calcium ferrite-type CaAl$_2$O$_4$ by r²SCAN -> formation energy -3.29 eV/atom [expt.: CaAl2O4 (orthorhombic): formation enthalpy = -3.444 eV/atom]
AgAl$_5$S$_8$ (F$\bar{4}$3m, No. 216) by r²SCAN -> formation energy -1.12 eV/atom
lead titanate (R3m, No. 160) by r²SCAN -> formation energy -2.53 eV/atom [expt.: PbTiO3 (P4mm): formation enthalpy = -1191 kJ/mol (single crystal, 298 K, Knudsen effusion mass spectrometry with DSC heat capacities)]
LiGaCO$_4$ (Pnma, No. 62) by PBEsol -> formation energy -1.73 eV/atom
PtIn (P6$_3$/mmc, No. 194) by r²SCAN -> formation energy -0.63 eV/atom
CsScCl$_2$F$_2$ (P4/mmm, No. 123) by r2SCAN+rVV10 -> formation energy -3.27 eV/atom
BaSrZnCl$_6$ (P2$_1$, No. 4) by r2SCAN+rVV10 -> formation energy -2.43 eV/atom
cubic double perovskite strontium aluminum niobate by r2SCAN+rVV10 -> formation energy -3.37 eV/atom
LaIrZnGeSb (P4/nmm, No. 129) by r²SCAN -> formation energy -0.74 eV/atom
HgW$_2$Te$_4$ (Pm, No. 6) by vdW-DF3-opt2 -> formation energy -0.03 eV/atom
Ag$_2$ZrCl$_6$ (R$\bar{3}$, No. 148) by r2SCAN+rVV10 -> formation energy -1.50 eV/atom
Ca$_2$Ru$_3$IrSi$_4$ (P4$_2$/mcm, No. 132) by r²SCAN -> formation energy -0.86 eV/atom
Au2CrO6 (Ccce) by r2SCAN+U -> formation energy -0.73 eV/atom
CsSrH$_3$ (Pm$\bar{3}$m, No. 221) by r²SCAN -> formation energy -0.48 eV/atom
LaThI$_6$ (R3, No. 146) by vdW-DF3-opt2 -> formation energy -1.25 eV/atom
La$_3$Ru (Pnma, No. 62) by r²SCAN -> formation energy -0.25 eV/atom